Computed values

## wolframite-type ScTaO4
r2SCAN meta-GGA results
lattice thermal conductivity along a at 300 K by the Boltzmann equation in r2SCAN: 9.71 W/(m K)
lattice thermal conductivity along b at 300 K by the Boltzmann equation in r2SCAN: 6.75 W/(m K)
lattice thermal conductivity along c at 300 K by the Boltzmann equation in r2SCAN: 11.85 W/(m K)
free path beyond which half of the heat is carried at 300 K by the Boltzmann equation in r2SCAN: 41.6 nm
mean lattice thermal conductivity with one isotope of each element at 300 K by the Boltzmann equation in r2SCAN: 9.45 W/(m K)
share of the heat-carrying phonons' scattering that is by four-phonon collisions at 300 K by the Boltzmann equation in r2SCAN: 3.3 %

## Sc3SnSb2 (Cmcm)
r2SCAN meta-GGA results
bulk modulus: 71 GPa

## monoclinic K2Hf2S5 (No. 15)
r2SCAN+rVV10 results
shear modulus: 19 GPa
Young's modulus: 49 GPa

## orthorhombic Y3AlO6 (No. 36)
r2SCAN0 results
electronic permittivity: 3.38
lowest optical vibration at Γ: 104 cm⁻¹
highest vibration at Γ, with the longitudinal shift: 825 cm⁻¹

## rhombohedral Sb2Te2S (No. 166)
r2SCAN+rVV10 results
volume: 30.0 Å³ per atom

## rhombohedral CaSnO3 (No. 148)
HSE06 hybrid DFT results
computed least direct gap: 4.90 eV
computed band gap with spin-orbit coupling: 4.62 eV
lab value: band gap 4.4 eV (powder, optical absorption)

## rhombohedral InZr4S8 (No. 166)
r2SCAN meta-GGA results
least plasma energy over polarisations: 0.54 eV
ratio of the second-greatest to the greatest of the three principal plasma energies: 1
share of sunlight that a flat surface absorbs: 72 %
transmittance of daylight through a film 10 nm thick: 58 %
plasmonic quality −ε1/ε2 at 633 nm: 0.00
reflectance at 633 nm: 26 %

## (1 0 2)-oriented tetragonal CdIn2SnAs4 surface (No. 121)
r2SCAN meta-GGA results
surface energy: 0.58 J/m²